Sr(VO)2(PO4)2 (Fdd2): calculated and measured properties

### Volume
| source | value | notes |
|---|---|---|
| HSE06 | 11.54 Å³/atom | calculated |
| r2SCAN+U | 11.5 Å³/atom | calculated |
| PBE+U | 11.93 Å³/atom | calculated |
| experiment | 11.50 Å³/atom | 293 K, diffraction |